Calculated properties

We ran r2SCAN+rVV10 on KSn4S8 [C2/m] and found that its b-axis plasma energy ħω_p is 2.80 eV, its ħω_p,c is 1.77 eV and its largest principal plasma frequency is 2.80 eV.
We ran r2SCAN+rVV10 on the (010) surface of AlTaO4 [Pbcn] and found that its surface energy γ is 1.63 J m-2.
We ran r2SCAN meta-GGA on CuAlO2 (copper aluminum oxide) [I-42d, tetragonal] and found that its heat of formation is -2.08 eV per atom.
We ran r2SCAN+rVV10 on Sc2BiSe (scandium bismuth selenide) [P63/mmc, hexagonal] and found that its heat of formation is -1.34 eV per atom.
We ran strained cells' levels (r2SCAN, without spin-orbit coupling) on ZnSe (zinc selenide) [P6222, hexagonal] and found that its conduction-band deformation potential is 7.4 eV.
When Ru2GeP [P21/m, monoclinic] is calculated with r2SCAN meta-GGA, the heat of formation is -0.49 eV per atom.
When the U-Os-Ga compound UOsGa3 [Pm-3m, cubic] is calculated with r2SCAN meta-GGA, the largest site-resolved magnetic moment is 2.13 μ_B, the saturation magnetization is 0.08 T, the abs((N_↑ − N_↓)/(N_↑ + N_↓)) at EF is 7 % and the energy of the lowest non-ferromagnetic order relative to the ferromagnetic state is -65 meV per magnetic atom.
We ran r2SCAN meta-GGA on the (221) surface plane of ZrNi4As2 (zirconium nickel arsenide) [P42/mnm, tetragonal] and found that its surface energy γ is 1.57 J m-2.
When ordered ScSe0.75S0.25 [Cmmm, orthorhombic] is calculated with r2SCAN meta-GGA, the photon-energy span of the optically clear window above the lowest-lying plasmon mode is 0.00 eV, the spectral bandwidth of optical hyperbolicity is 0.00 eV, the chroma C* is 52, the L* is 75, the color coordinate a* is -4 and the yellowness (b*) is 52.
We ran r2SCAN meta-GGA on Sr2La2O5 [C2/c] and found that its modulus of rigidity (G) is 20 GPa and its Young modulus is 56 GPa.
When TiIrGe (titanium iridium germanide) [Pnma, orthorhombic] (element: Ir) is calculated with a learned potential, harmonic, on a structure that the potential relaxed and DFT didn't, the lowest zone-center optical phonon frequency (MLIP, imaginary shown as negative) is 76 cm⁻¹, the MLIP highest zone-center phonon frequency without the non-analytical correction is 304 cm⁻¹, the lowest cell-doubling zone-boundary phonon frequency (MLIP, imaginary modes shown as negative) is 54 cm⁻¹, the imaginary soft-mode frequency from an ML potential (most negative value, 0 if none) is 0 cm⁻¹, the highest phonon frequency from a machine-learned interatomic potential is 307 cm⁻¹ and the mean phonon frequency ⟨ω⟩ (MLIP) is 182 cm⁻¹.
We ran r2SCAN+U on CuGaO3 (copper gallium oxide) [C2/m, monoclinic] and found that its heat of formation is -1.18 eV per atom.
We ran r2SCAN meta-GGA on the (100) surface of LiAlSe2 [Pna21] and found that its surface energy γ is 0.53 J m-2.
We ran Boltzmann equation in r2SCAN on chalcopyrite LiInSe2 [I-42d, tetragonal] and found that its relative coherence contribution to the lattice thermal conductivity at room temperature (BTE, r2SCAN) is 1.20 %, its r2SCAN Boltzmann-transport lattice thermal conductivity anisotropy (highest/lowest direction) at room temperature is 1.35, its worst-direction phonon thermal conductivity kph at room temperature (Boltzmann transport, r2SCAN) is 6.29 W m⁻¹ K⁻¹, its r2SCAN BTE mode-averaged phonon linewidth normalized by frequency at room temperature is 1.22 % and its lattice thermal conductivity (κxx + κyy + κzz)/3 at room temperature (r2SCAN, BTE) is 7.04 W m⁻¹ K⁻¹. In experiments on LiInSe2 (Pna21), the thermal conductivity is 4.9 W/(m K) (295 K).
When Ti3GeO8 [Amm2, orthorhombic] is calculated with r2SCAN meta-GGA, the modulus of rigidity (G) is 117 GPa and the Young modulus is 299 GPa.
When Mo4Ni3 [P6/mmm] is calculated with r2SCAN meta-GGA, the √⟨v_F²⟩ is 3.86 10⁵ m/s, the ħω_p,a is 4.43 eV, the b-axis plasma energy ħω_p is 4.43 eV and the ħω_p,c is 5.61 eV.
When brannerite-type ZnV2O6 [C2/m, monoclinic] is calculated with r2SCAN meta-GGA (remark: without LO-TO splitting), the highest optical phonon frequency at Γ is 950 cm⁻¹. Measurements on ZnV2O6 (C2/m) find a highest zone-centre phonon of 914 cm⁻¹ (powder, Raman).
We ran r2SCAN+rVV10 on Cu3PTe4 [Pmn21, orthorhombic] and found that its heat of formation is -0.01 eV per atom.
When Al2MoO6 (aluminum molybdenum oxide) [P42/mnm, tetragonal] is calculated with HSE06 hybrid DFT, the calculated direct band gap is 2.34 eV, the mass per unit volume is 4.77 g/cc and the formation energy with respect to competing phases is 107 meV per atom.
When wurtzite GaAs [P63mc, hexagonal] is calculated with HSE06 hybrid DFT, the calculated electronic band gap is 1.44 eV. In experiments on GaAs (phase not stated), the band gap is 1.4 eV (n+ layer, rounded value).
When LaPt4Ge12 (lanthanum platinum germanide) [Im-3, cubic] is calculated with r2SCAN, for the best-conducting or the mean polarisation (remark: above a zero of ε1 at 1.68 eV that is too damped to count), the lowest plasmon energy for the electric field along the most conductive direction or averaged over directions is 17.47 eV.
We ran r2SCAN meta-GGA on the (100) surface plane of Gd-Cu-Al compound GdCuAl3 [I4mm, tetragonal] and found that its surface energy γ is 1.46 J m-2.
We ran the bands' velocities (r2SCAN, with PBEsol's spin-orbit correction) on Sc4GeTe3 [Cmmm, orthorhombic] and found that its plasma frequency ωp (r²SCAN, with any spin-orbit correction) is 3.20 eV.
When Cu2MgSnSe4 [I-42m] is calculated with HSE06 hybrid DFT, the calculated direct band gap is 1.04 eV, the mass per unit volume is 5.01 g/cc and the formation energy with respect to competing phases is -5 meV per atom. When it is measured, the density is 5.188 g/cm³ (tetragonal, directly measured density).
We ran HSE06 hybrid DFT on Ho3Cu3Sb4 (holmium copper antimonide) [I-43d, cubic] (remark: 4f levels left out) and found that its calculated direct band gap is 0.70 eV.
When Cs2GeTe3O12 [R-3m] is calculated with r2SCAN meta-GGA, the mass per unit volume is 5.95 g/cc, the formation energy with respect to competing phases is -68 meV per atom and the atomization energy per atom is 3.99 eV per atom.
We ran HSE06 hybrid DFT on K2Hf2S5 (potassium hafnium sulfide) [C2/c, monoclinic] and found that its calculated electronic band gap is 3.07 eV.
We ran r2SCAN+rVV10 on Sc2GeTe4 [R-3m, rhombohedral] and found that its compression modulus is 34 GPa.
We ran r2SCAN, with independent particles on Ba2ZnAs2 [Ibam] (gap: own) and found that its maximum principal long-wavelength index of refraction is 3.26 and its E0 (Wemple-DiDomenico model) is 2.8 eV.
We ran HSE06 hybrid DFT on Ga2Si2O7 [P21/c] and found that its HSE06 BTE lattice thermal conductivity κL in the best-conducting direction at room temperature is 11.01 W m⁻¹ K⁻¹.
When Bi2As2S3 [R-3m, rhombohedral] is calculated with optB86b-vdW, the calculated electronic band gap is 0.00 eV.
We ran full matrix elements in PBEsol, on HSE06's bands on CsErTe2 (cesium erbium telluride) [R-3m, rhombohedral] and found that its μh from full matrix elements is 32 cm2/V·s.